Computed values

Task: estimate the MACE-MPA-0 (machine-learned potential) result for tetragonal BaAuZnGe₂ in I4mm.
Answer: stiffness matrix element C44 31.51 GPa, VRH Poisson's ratio 0.316, longitudinal wave speed cL in a polycrystal 3.387 km s⁻¹, polycrystalline transverse sound velocity 1.757 km s⁻¹ and Debye temperature ΘD from the average sound velocity 205.2 K

Q: What does r2SCAN give for cubic MgNbAl₄ in F4̄3m?
A: The K0 is 110 GPa.

Q: What does LDA give for monoclinic Cd₅ZnTeS₃Se₂ in Cm (remark: doubtful: it includes the strain energy of another functional's geometry)?
A: The ΔHf is -0.6 eV/atom.

Task: estimate the HISS result for tetragonal MoCuZn₂ in P4/mmm (remark: without LO-TO splitting).
Answer: ω_max(Γ) 238 cm^-1

Task: estimate the HISS result for D022 VPd3 in I4/mmm (+1% biaxial strain in the (001) plane) (remark: doubtful).
Answer: strain energy per atom 1.671 meV atom⁻¹ and ⟨σ∥⟩ (tension positive) 1.724 GPa

Task: estimate the BEEF-vdW result for triclinic ordered Si₀.₂₅Ge₀.₇₅TeI in P1.
Answer: ΔHf -0.2 eV/atom

Q: What does PBEsol give for W2Si3C5 in R3m?
A: The K0 is 238 GPa.

Task: estimate the LDA result for monoclinic TaW₂CN₂ in Cm.
Answer: atomic volume 10 Å^3/atom

Task: estimate the r2SCAN+D3(BJ) result for trigonal CsTiO₆Br in P312 (with the lattice vectors of CsTiO₆I).
Answer: static dielectric constant κ 12

Task: estimate the AM05 result for orthorhombic IrRh in Pmmn.
Answer: near-Fermi-level density of states (DOS, window half-width ≈ 0.2 eV) 1.059 states/eV per atom

Q: What does PET-OMat-S (machine-learned potential) give for tetragonal NaLaHfO₄ in P4/nmm?
A: The atomic volume is 15 Å^3/atom.

Q: What does PET-OMAD-S (machine-learned potential) give for Mg2CdC3N6 in C2/m?
A: The K0 is 98 GPa.

Task: estimate the r2SCAN result for monoclinic CdHg₅Se₂Te₄ in Cm (under an applied pressure of 2 GPa).
Answer: softest optical mode frequency at q = 0 (negative if unstable) 12.85 cm^-1

Task: estimate the PBEsol result for tetragonal MgLiCuSnS₄ in I4̄ (remark: without LO-TO splitting).
Answer: ω_max(Γ) 389 cm^-1

Task: estimate the HSE06@PBE result for Mg2NF in I41/amd (+2% biaxial strain in the (110) plane, other dimensions held).
Answer: calculated minimum direct band gap 3.364 eV

Q: What does r2SCAN give for rhombohedral LaIrAs₂ in R3̄m?
A: The atomic volume is 21 Å^3/atom.

Q: What does LDA give for ScTiB4 in P6/mmm (1 + 1 superlattice)?
A: The atomic volume is 9 Å^3/atom.

Q: What does r2SCAN give for Li7TaO6 in R3?
A: The unit-cell parameter a is 5.516 Å, the unit cell dimension c is 14.57 Å, the theoretical density is 4.222 g/cm³ and the average nearest-neighbor distance ⟨dNN⟩ is 1.916 Å.

Task: estimate the rVV10 result for monoclinic CoC₂N₂SeS in Cm (remark: doubtful).
Answer: softest optical mode frequency at q = 0 (negative if unstable) 13.37 cm^-1

Task: estimate the r2SCAN result for rhombohedral ordered In₀.₂₅Ga₀.₇₅P₀.₇₅As₀.₂₅ in R3m.
Answer: ΔHf -0.4 eV/atom

Task: estimate the GFN1-xTB (tight binding) result for Ga5P4Sb in Imm2 (+1% biaxial strain in the (100) plane).
Answer: softest optical mode frequency at q = 0 (negative if unstable) 41.67 cm^-1

Q: What does r2SCAN+rVV10 give for SrCuAsF in P4/nmm (+3.38% shear strain between [100] and [001])?
A: The near-Fermi-level density of states (DOS, window half-width ≈ 0.2 eV) is 0.354 states/eV per atom, the strain energy per atom is 2.863 meV atom⁻¹ and the stress in shear is 1.527 GPa.

Q: What does r2SCAN give for La4Ag2O in I4/mmm?
A: The near-Fermi-level density of states (DOS, window half-width ≈ 0.2 eV) is 0.829 states/eV per atom.

Q: What does LDA give for Ga5PAs4 in I-4?
A: The stiffness matrix element C13 is 54.30 GPa, the stiffness matrix element C33 is 121.6 GPa, the stiffness matrix element C44 is 60.91 GPa, the VRH Poisson's ratio is 0.241, the hardness (Vickers, empirical estimate) is 7.249 GPa and the longitudinal wave speed cL in a polycrystal is 5.200 km s⁻¹.

Q: What does HSE06 give for Zn4SeS2Te in Cm (+2.4% uniaxial strain along [100])?
A: The unit-cell parameter a is 15.24 Å, the lattice parameter b is 3.992 Å, the unit cell dimension c is 6.953 Å, the theoretical density is 4.773 g/cm³, the average nearest-neighbor distance ⟨dNN⟩ is 2.417 Å and the minimum distance from Se to its nearest neighbors is 2.457 Å.

Task: estimate the PBEsol result for Fe2RuZn3 in P4/mmm.
Answer: softest optical mode frequency at q = 0 (negative if unstable) 126.1 cm^-1

Task: estimate the PBEsol result for zincblende CdS.
Answer: average κL at room temperature 15.60 W/m-K and average κL at room temperature (isotopically pure) 16.44 W/m-K
In experiments on CdS (P63mc), the thermal conductivity is 20 W/(m K) (283 K, handbook value).

Q: What does r2SCAN give for rhombohedral Ca₂AuO₂Br in R3̄m (under biaxial strain of -1.5% in the (0001) plane)?
A: The unit-cell parameter a is 3.740 Å, the unit cell dimension c is 28.87 Å, the theoretical density is 5.541 g/cm³, the average nearest-neighbor distance ⟨dNN⟩ is 2.269 Å, the minimum distance from O to its nearest neighbors is 2.015 Å and the distance from O to its farthest first-shell neighbor is 2.235 Å.

Q: What does r2SCAN give for trigonal Co₃Ag₂Ru₃ in P3m1 (remark: not the ground state)?
A: The near-Fermi-level density of states (DOS, window half-width ≈ 0.2 eV) is 0.815 states/eV per atom, the spin polarization near EF is -0.23 % and the maximum site-projected spin moment is 2.099 μ_B.

Q: What does PBEsol give for tetragonal ordered HgCuAs₀.₇₅P₀.₂₅ in I4mm?
A: The theoretical density is 10.29 g/cm³, the average nearest-neighbor distance ⟨dNN⟩ is 2.508 Å, the unit-cell parameter a is 5.952 Å, the unit cell dimension c is 11.95 Å and the avg. NN distance at the Hg site (9 neighbors) is 2.927 Å.

Q: What does PBEsol give for trigonal MgCdZnS₃ in P3m1 (under biaxial strain of -1.2% in the (0001) plane)?
A: The atomic volume is 22 Å^3/atom.

Task: estimate the EAM (force field) result for MgZrCo in Cmcm (at 9 GPa) (remark: doubtful: it relaxed to a cell whose proportions differ from the given one's by over 8%).
Answer: atomic volume 17 Å^3/atom